Calculated properties

compound, symmetry, system, method, remark, result, expt.
Cd2AsI, I-42d, -, DFT (PBEsol), doubtful, static k value 13.2, -
AgSrAsO4, Cmcm, -, DFT-LDA, doubtful: it includes the strain energy of another functional's geometry, formation energy per atom -1.88 eV/atom, -
AgRbSe, P63/mmc, -, DFT (PBEsol), doubtful: the gap is so narrow that the bands may be inverted, me* 0.05 m_e, -
Zr2WS3Se3, P3m1, -, r²SCAN+rVV10, -, V/N 22.4 Å³/atom, -
PdPt4Ag4, I4/mmm, -, r2SCAN meta-GGA, -, formation energy per atom 0.00 eV/atom, -
SnPb3S2Se2, Cmmm, -, PET-MAD-S 1.6 (machine-learned potential), -, formation energy per atom -0.62 eV/atom, -
CeSeH, P63/mmc, -, r2SCAN meta-GGA, -, V/N 18.9 Å³/atom, -
Sc3CoN, Pm-3m, -, HSE06 hybrid DFT, -, formation energy per atom -0.95 eV/atom, -
IrRh2V, P4/mmm, -, LAK, -, D(E) averaged from about 0.2 eV below to about 0.2 eV above EF 0.506 states/eV per atom; Fermi velocity averaged over the Fermi surface 5.208 10⁵ m/s, -
BaNiO3, P63mc, +3% uniaxial strain along [11-20], DFT (PBEsol), -, length of lattice vector a 5.586 angstrom; c-axis lattice parameter 4.784 angstrom; crystallographic density Dx 6.148 g/cm^3; mean nearest-neighbour (NN) spacing 2.051 angstrom; shortest Ba nearest-neighbour distance 2.784 angstrom; distance from barium to the furthest atom in its first coordination sphere 3.581 angstrom, "unstrained BaNiO3 (P63mc): a = 5.631, c = 4.808 Å (diffraction)"
ordered TiS0.5Se0.5Te, P3m1, -, rMS-RPBEl, -, D(E) averaged from about 0.2 eV below to about 0.2 eV above EF 0.368 states/eV per atom, -
Ni3PtSi2, P4mm, -, r2SCAN meta-GGA, -, length of lattice vector a 3.484 angstrom; c-axis lattice parameter 5.937 angstrom; crystallographic density Dx 9.849 g/cm^3; mean nearest-neighbour (NN) spacing 2.274 angstrom, -
LaAcCs2S4, P2/m, -, r2SCAN meta-GGA, -, formation energy per atom -2.20 eV/atom, -
CsKSn2O3, C2, -, DFT (PBEsol), -, calculated band-gap energy 1.29 eV, -
Ti6O, P-31m, under uniaxial strain of +3.6% in the [0001] direction, r²SCAN+rVV10, -, V/N 15.4 Å³/atom, unstrained Ti6O (P-31m): volume = 15.43 Å³/atom (diffraction)
Sr2SiN2F2, P-3m1, -, PET-MAD-S 1.6 (machine-learned potential), -, lowest zone-centre optic mode frequency (negative when imaginary) 65.52 cm-1, -
PtSn2Se6, P-31m, -, rVV10, -, calculated band-gap energy 0.35 eV, -
CuNiRhHf, Pmmm, -, PET-OMat-S (machine-learned potential), -, "VRH shear modulus G 85.69 GPa; Hill-averaged Young's modulus 221.7 GPa; isotropic Poisson ratio (VRH) 0.293; speed of sound (longitudinal, polycrystalline) 4.962 km s⁻¹; speed of sound (shear waves, polycrystal) 2.682 km s⁻¹; Debye temperature (elastic) 369.2 K", -
Rh3La2Ge, R-3m, "-4.5% (0001) biaxial strain, out-of-plane dimension fixed", r2SCAN meta-GGA, -, mean nearest-neighbour (NN) spacing 2.677 angstrom; shortest La nearest-neighbour distance 2.931 angstrom; distance from lanthanum to the furthest atom in its first coordination sphere 3.294 angstrom, -
Mg3Ge2CN6, C2/m, -, r2SCAN meta-GGA, -, V/N 12.2 Å³/atom, -
In5Mg3Au4, P-43m, -, PET-OMat-S (machine-learned potential), -, "speed of sound (longitudinal, polycrystalline) 2.870 km s⁻¹; speed of sound (shear waves, polycrystal) 0.800 km s⁻¹; Debye temperature (elastic) 94.86 K", -
Ir3RuNi2Sc6, C2/m, -, MACE-MPA-0 (machine-learned potential), -, formation energy per atom -0.80 eV/atom, -
SnV2, I4/mmm, -, DFT-LDA, -, D(E) averaged from about 0.2 eV below to about 0.2 eV above EF 0.657 states/eV per atom; Fermi velocity averaged over the Fermi surface 3.325 10⁵ m/s, -
EuOH, R-3m, -4.5% biaxial strain in the (0001) plane, optPBE-vdW, -, calculated band-gap energy 0.00 eV, -
Ga7P6As, R3m, -, PBEsol0, -, calculated band-gap energy 2.58 eV, -
SiGe9, Cm, -, HSE06 hybrid DFT, -, formation energy per atom 0.01 eV/atom, -
KNaCdSe2, I-4m2, -, WC, -, harmonic average of the effective mass of holes over crystal directions 0.427 m_e, -
Al5InP6, C222, -, DFT (PBEsol), -, static k value 11.0, -
Ga3Mo, Pm-3m, -, r2SCAN meta-GGA, -, V/N 15.3 Å³/atom, -
CdRbF2Br, P4mm, -, HSE06 hybrid DFT, -, calculated band-gap energy 4.16 eV, -
B4AsP3, P-43m, -, DFT (PBEsol), -, "empirical Vickers hardness estimate 23.08 GPa; speed of sound (longitudinal, polycrystalline) 10.03 km s⁻¹; speed of sound (shear waves, polycrystal) 6.482 km s⁻¹; Debye temperature (elastic) 923.9 K", -
WMo2S2Se4, Cm, +2.4% uniaxial strain along [010], r²SCAN+D3(BJ), -, strain energy 6.297 meV/atom; tension-positive uniaxial stress 4.172 GPa, -